Simulation summary

Crystal, Space group, Case, Method, Remark, Result, measured
zinc blende Si0.5Ge0.5, -, "+1.5% biaxial strain in (001), no Poisson relaxation", DFT-PBE, without LO-TO splitting, ω_max(Γ) 389 cm^-1, "Si0.5Ge0.5 (diamond-type random alloy, Fd-3m): highest zone-centre phonon = 490 cm⁻¹ (film, 300 K, Raman scattering)"
GeSiO4, Cmmm, on the lattice of SnSiO4, DFT-PBEsol, doubtful, ε∞ (isotropic average) 4.658; static refractive index n(0) averaged over directions 2.158, -
PtNi3, Pmmm, +2.4% uniaxial strain along [010], DFT-PBEsol, -, d_max from Ni to its first coordination shell 2.656 Å; average lateral strain -0.797 %, -
rhombohedral AlRuLa2O6, R-3, -, DFT-PBEsol, -, calculated energy band gap 0.0 eV, -
Co2InSb, P21, -0.75% uniaxial strain along [001], DFT-PBEsol, -, volume per atom 15 Å^3/atom, -
cubic InSn, Fd-3m, -, DFT-r2SCAN, doubtful: it includes the strain energy of another functional's geometry, energy relative to the C2/m ordering 0.213 meV/atom, -
Hf2ZrTi2N5, R-3m, -, DFT-r2SCAN, doubtful: it includes the strain energy of another functional's geometry, E_f -2.0 eV per atom, -
trigonal Pt3SSe3Te2, P3m1, -, DFT-r2SCAN, doubtful: it includes the strain energy of another functional's geometry, E_f -0.4 eV per atom, -
LaAgO2, P-6m2, -4.5% biaxial strain in the (0001) plane, PET-OMat-S (machine-learned potential), -, energy relative to the unstrained structure 35.15 meV/atom; mean in-plane normal stress in the tension-positive convention -7.740 GPa, -
ceria (CeO2), Fm-3m, -, DFT-PBE, -, calculated smallest direct gap 2.112 eV, "smallest direct gap = 3.27 eV (cubic fluorite, powder, UV-vis absorption)"
rock salt InN, -, -, revPBE, -, volume per atom 13 Å^3/atom, InN (P63mc): volume = 15.39 Å³/atom (diffraction)
cubic FeCo2Si, Fm-3m, -, DFT-PBEsol, -, total magnetic moment per atom 1.3 μB per atom, saturation moment per atom = 1.49 μB (bulk)